Simulation summary

compound & symmetry & system & method & formation energy [eV/atom] & measured \\
\hline
monoclinic Cu2GeS3 & - & - & revPBE+D3 & -0.3 & formation enthalpy = -214 kJ/mol (by electromotive force measurements) \\
A-type La2O3 & - & - & rVV10 & -3.6 & formation enthalpy = -428.7 kcal/mol (hexagonal, 298.15 K) \\
L21 Pd2SnZr & - & - & BEEF-vdW, with its ensemble's spread & -0.7 & - \\
Ba2Cu3O7Y & Pmmm & - & SCAN & -2.1 & formation enthalpy = -2660 kJ/mol (solution calorimetry) \\
FeSi-type ReSi & - & at the r²SCAN equilibrium geometry & RPA & -0.2 & formation enthalpy = -42.6 kJ/mol, or -0.221 eV/atom (298 K) \\
C3Cr7 & Pnma & - & rVV10 & 0.0 & formation enthalpy = -149.2 kJ/mol (298 K, adiabatic oxygen combustion calorimetry) \\
Cs2Ge3MgSe8 & P2_12_12_1 & - & optB86b-vdW & -0.7 & - \\
AlI3 & P2_1/c & - & r2SCANh & -0.8 & formation enthalpy = -314 kJ/mol (298 K) \\
garnet-type Al2Co3O12Si3 & - & - & LDA & -2.4 & - \\
zinc-blende SeZn & - & - & PBE0 & -0.9 & formation enthalpy = -163 kJ/mol (298 K) \\
Ni3Ti-type Pd3Ti & - & - & PET-OMat (a learned potential that was trained on PBE), at its own relaxed structure and not DFT's & -0.7 & formation enthalpy = -260 kJ/mol, or -0.674 eV per atom \\
AsNaS2 & P2_1/c & - & HSEsol & -0.7 & - \\
CaSnO3 & Pnma & - & r2SCAN+D4 & -2.6 & - \\
HgTe & F-43m & - & r2SCANh & -0.2 & formation enthalpy = -7.6 kcal/mol (298 K) \\
B1 AsYb & - & - & revPBE & -1.1 & formation enthalpy = -61.8 kcal/mol (NaCl structure) \\
C2NiY & Amm2 & - & LAK & -0.3 & - \\
CeVO4 & I41/amd & - & r2SCAN+D3 & -3.2 & - \\
Zr2Ga & I4/mcm & - & r²SCAN & -0.5 & formation enthalpy = -160.2 kJ/mol (powder, high-temperature direct synthesis calorimetry) \\
rock-salt SYb & Fm-3m & - & vdW-DF-cx & -2.3 & formation enthalpy = -97.9 kcal/mol (298 K) \\
C54 Si2Ti & - & - & OFR2 & -0.5 & formation enthalpy = -170.9 kJ/mol, or -0.5904 eV/atom (powder, high-temperature calorimetry) \\
RbInS2 & C2/c & - & BLYP & -1.0 & - \\
N6Sr & Fddd & - & revPBE+D3 & -0.2 & formation enthalpy = 8.8 kJ/mol, or 0.013 eV/atom (298 K) \\
Gd5Si3 & P63/mcm & - & BLYP & -0.6 & - \\
BaO7P2Zn & P-1 & - & RPBE & -2.2 & - \\
buetschliite (C2CaK2O6) & - & - & optB86b-vdW & -2.2 & - \\
EuMnO3 & Pnma & - & PBE0 & -2.5 & - \\
ErO4P & I4_1/amd & - & HSE06+D3 & -3.3 & formation enthalpy = -1985 kJ/mol (powder, 298 K, oxide-melt drop solution calorimetry) \\
NaSb & P2_1/c & - & vdW-DF2 & -0.4 & formation enthalpy = -66.11 kJ/mol (selected value of Hultgren et al.) \\
Fe2O4Si & Pnma & - & r2SCAN+D4 & -2.1 & formation enthalpy = -1438 kJ/mol, or -2.129 eV/atom (fayalite, 298.15 K) \\
PbCl2-type BaBr2 & - & - & rev-vdW-DF2 & -2.3 & formation enthalpy = -172.1 kcal/mol \\
AgIn3K2Se6 & C2/c & - & HSE06+D3 & -0.9 & - \\
pyrite-type RuS2 & - & - & revTPSS & -0.5 & formation enthalpy = -206 kJ/mol (298 K) \\